Simulation summary

compound & symmetry & system & functional & remark & result & experimental value \\
\hline
Pt$_2$TiS$_3$Se$_3$ & Cm & - & DFT (LDA) & doubtful: it includes the strain energy of another functional's geometry & ΔH$_f$ -0.7 eV/atom & - \\
PtSn$_2$VTe$_8$ & P$\bar{3}$m1 & - & hybrid DFT (HSE06) & - & theoretical bandgap energy 0.0 eV & - \\
Ir$_2$YGeP & I4mm & - & MACE-MPA-0 (machine-learned potential) & - & average volume per atom 17 A^3/atom & - \\
B$_2$Cl$_3$I$_3$ & P$\bar{6}$ & - & mBEEF & doubtful: it includes the strain energy of another functional's geometry & ΔH$_f$ -0.7 eV/atom & - \\
GaAl$_4$NP$_4$ & Imm2 & -1% uniaxial strain along [001] & GFN1-xTB (tight binding) & - & average volume per atom 20 A^3/atom & - \\
In$_4$Te$_2$SeS & R3m & +0.75% biaxial strain in the (0001) plane & HSE06+D3 & - & theoretical minimum direct band gap 0.868 eV; strain-induced change in total energy 0.801 meV atom⁻¹; average of the two in-plane principal stresses (tension taken as positive) 0.516 GPa & - \\
Al$_7$Ni$_2$Nb$_2$Ta & Cm & +3% uniaxial strain along [010] & DFT (r2SCAN) & - & N(E) within ~0.4 eV of E$_F$ 0.583 states/eV per atom; strain-induced change in total energy 9.825 meV atom⁻¹; uniaxial stress (tension positive) 6.987 GPa & - \\
La$_4$HF$_3$Cl$_8$ & Imm2 & at 0.5 GPa & MACE-MPA-0+D3(BJ) (machine-learned potential) & - & average volume per atom 23 A^3/atom & - \\
In$_4$S$_4$TeSe & Cm & - & PET-MAD-S 1.6+D3(BJ) (machine-learned potential) & - & ΔH$_f$ -0.7 eV/atom & - \\
In3BSb4 & P4/mmm & - & hybrid DFT (HSE06) & - & theoretical bandgap energy 0.0 eV & - \\
CuCo & Pm$\bar{3}$m & - & DFT (r2SCAN) & - & ΔH$_f$ 0.3 eV/atom & - \\
W4Al3 & I4/mmm & - & PET-OMAD-S (machine-learned potential) & - & C$_{44}$ 107.1 GPa; Poisson's ratio (Hill) 0.327; polycrystalline longitudinal elastic wave velocity v$_l$ 4.887 km s⁻¹; aggregate shear-wave velocity V$_S$ 2.477 km s⁻¹; θ$_D$ from elastic constants 333.5 K & - \\
Y2SbTe & Imma & - & DFT (r2SCAN) & - & theoretical bandgap energy 0.0 eV & - \\
CuLuP$_2$Se$_6$ & P$\bar{3}$1c & - & rev-vdW-DF2 & - & directional harmonic mean hole mass ⟨1/m$_h$*⟩⁻¹ 1.173 mₑ & - \\
Os$_4$MnV$_5$ & P4/mmm & - & WC & - & N(E) within ~0.2 eV of E$_F$ 1.174 states/eV per atom & - \\
Mo$_3$W$_4$ & I4/mmm & +2% uniaxial strain along [110] & r2SCAN+rVV10 & - & theoretical bandgap energy 0.0 eV & - \\
GaInPAs & Pmm2 & +1.6% biaxial strain in the (001) plane, other dimensions held & DFT (r2SCAN) & - & theoretical minimum direct band gap 0.560 eV & - \\
La1 O1 Se2 Te1 & No. 129 & (001)-plane biaxial strain: +2.25% & r2SCAN+rVV10 & - & N(E) within ~0.2 eV of E$_F$ 0.173 states/eV per atom & - \\
SnIr$_7$ & Fm$\bar{3}$m & - & hybrid DFT (HSE06) & doubtful & N(E) within ~0.2 eV of E$_F$ 0.733 states/eV per atom & - \\
phenacite-type zinc germanate & - & - & DFT (r2SCAN) & - & average volume per atom 13 A^3/atom & volume 13.41 Å³/atom (diffraction) \\
Al$_3$Zn$_5$La$_2$ & P$\bar{4}$m2 & - & DFT (PBEsol) & doubtful & N(E) within ~0.2 eV of E$_F$ 0.390 states/eV per atom & - \\
Y3Ru2Au & P4/mmm & - & hybrid DFT (HSE06) & - & N(E) within ~0.2 eV of E$_F$ 0.402 states/eV per atom & - \\
Cu$_4$As$_6$N$_{12}$O & I$\bar{4}$3m & at 6 GPa & DFT (r2SCAN) & - & magnetic moment per atom 0.2 μB per atom & - \\
orthorhombic SnTi$_3$ & - & at 8 GPa & DFT (PBEsol) & - & theoretical bandgap energy 0.0 eV & - \\